First-principles data

Q: What does PBEsol give for BaCaTi2O6 in P4/mmm (-2% uniaxial strain along [001])?
A: The electron effective mass is 0.55 m_e.

Task: estimate the PBE result for rock-salt ScS in Fm-3m (+3% biaxial strain in the (111) plane).
Answer: lattice parameter along the a axis 5.275 angstrom, crystal density 3.493 g/cm3, mean nearest-neighbour distance 2.638 angstrom, shortest Sc nearest-neighbour distance 2.638 angstrom, longest Sc bond length in the first coordination shell 2.638 angstrom and strain perpendicular to the (111) plane -3.038 %
In the lab, unstrained ScS (NaCl type, Fm-3m) shows a = 5.19 Å (298 K) and a density of 3.66 g/cm³ (298 K).

Q: What does r2SCAN give for GaInSe₃ in R3̄ (remark: doubtful)?
A: The N(E) within ~0.2 eV of EF is 0.014 states/eV per atom.

Task: estimate the LDA result for antiperovskite ZnCNi₃ (in the unit cell of MgCNi₃) (remark: without LO-TO splitting).
Answer: top zone-centre optical mode 608 cm-1

Task: estimate the PET-OMat-S (machine-learned potential) result for PdCo₆ in C2/m.
Answer: mean atomic volume 11.6 Å^3/atom

Task: estimate the r2SCAN result for Cu3Ga in Pm-3m (on the lattice of Ni3Ga).
Answer: N(E) within ~0.2 eV of EF 0.261 states/eV per atom and mean magnitude of the group velocity on the Fermi surface 11.75 10⁵ m/s

Q: What does PBE+D3(BJ) give for InS in P6̄m2 (+3% biaxial strain parallel to (0001))?
A: The mean atomic volume is 26.9 Å^3/atom.
Measurements on unstrained InS (Pnnm) find a volume of 23.29 Å³/atom (diffraction).

Task: estimate the HSE06@PBE result for LuLaO₃ in P3m1 (-1.2% biaxial strain parallel to (0001)).
Answer: calculated minimum direct band gap 6.162 eV
In the lab, LuLaO3 (Pnma) shows an optical gap of 5.6 eV (at an unstated temperature, on a single crystal).

Task: estimate the PBEsol result for OsSbSe in P21/c.
Answer: mean atomic volume 19.7 Å^3/atom

Task: estimate the PBEsol result for ZrHf₃Se₈ in P4̄m2 (remark: doubtful: the gap is so narrow that the bands may be crossed or inverted).
Answer: calculated energy gap 0.10 eV

Q: What does PBEsol give for NaCl-type VH (remark: doubtful: the cell is unstable against strain in DFT)?
A: The C11 is 200.8 GPa, the C12 is 220.9 GPa and the C44 is -28.07 GPa.

Q: What does PET-OMAD-S (machine-learned potential) give for Ga₂NAs in P4̄m2 (+1.12% [100]/[001] shear strain)?
A: The frequency of the lowest Γ-point optical mode (negative values denote imaginary frequencies) is 110.0 cm-1.

Q: What does r2SCAN give for ReMoS₂Se₂ in P6̄m2?
A: The N(E) within ~0.2 eV of EF is 0.333 states/eV per atom, the degree of spin polarisation around EF is 64.41 % and the largest single-site spin moment (m_max) is 0.744 μ_B.

Q: What does PBE give for a sheet of WS2 (+3% uniaxial strain along a shortest lattice vector)?
A: The IP is 5.65 eV.

Task: estimate the PBEsol result for HfSiO₄ in P2 (+4.5% [001]/[010] shear strain).
Answer: electron effective mass 0.60 m_e

Q: What does optB88-vdW give for tetragonal InTe?
A: The mean atomic volume is 34.3 Å^3/atom.
Experimentally, InTe (Fm-3m) has a volume of 29.22 Å³/atom (diffraction).